According to LDA, ScPbPBr2 [P-6m2] (at 4.5 GPa) (remark: without LO-TO splitting) has a highest phonon wavenumber at q = 0 (without LO–TO splitting) of 458 cm⁻¹. At the PBEsol level, a two-dimensional crystal of ordered W0.75Mo0.25S2 shows an ionization potential (IP) of 5.8 eV. According to MEAM (force field), hexagonal Fe7Co [P-6m2] (remark: without LO-TO splitting) has a highest phonon wavenumber at q = 0 (without LO–TO splitting) of 292 cm⁻¹. According to PBE, wurtzite indium(III) nitride (+0.75% biaxial strain in the (0001) plane) has a cell volume per atom of 16 Å^3/atom. When unstrained InN (P63mc) is measured, the volume is 15.39 Å³/atom (diffraction). At the PET-OMat-S (machine-learned potential) level, rhombohedral ordered Sn0.25Ge0.125Si0.625 [R3m] (-1% biaxial strain in the (100) plane) shows an energy difference ΔE with respect to the unstrained lattice of 2.197 meV/atom and an avg. in-plane stress (+ = tension) of -1.454 GPa. According to LDA, stishovite (silicon dioxide) [P42/mnm] (at 8 GPa) has a theoretical minimum direct band gap of 6.088 eV. When SiO2 (P42/mnm) at ambient pressure is measured, the optical gap is 8.75 eV (single crystal, 290 K, optical absorption threshold). At the PET-OMAD-S (machine-learned potential) level, orthorhombic SiHfSe4 [Cmmm] shows a lowest q = 0 optical phonon frequency ν_opt (minus sign if imaginary) of -56.46 cm⁻¹. According to r²SCAN, cubic Cs2HgS [Fm-3m] has a ν_H of 0.294, a polycrystalline longitudinal sound velocity of 2.249 km/s, a v_t (polycrystal) of 1.216 km/s and a θ_D^el of 120.4 K. At the r²SCAN level, monoclinic IrPt2PdSi4 [Pm] (+1% biaxial strain in the (001) plane) shows a maximum first-shell Pd–neighbour separation r_max of 2.935 Å and a strain along the (001) plane normal of -0.863 %. According to r²SCAN, monoclinic CuSn2GeO4 [Cm] has an electronic density of states near the Fermi level (within about 0.2 eV) of 0.256 states/eV per atom, a DOS spin polarization near E_F of -68.71 % and a largest atomic spin magnetic moment of 0.441 μB. According to PET-OMAD-S (machine-learned potential), orthorhombic ScGa2AlN4 [Cmmm] has a cell volume per atom of 10 Å^3/atom. According to LDA, trigonal ordered In0.5Al0.5P [P3m1] has a CBM effective mass of 0.34 m_e.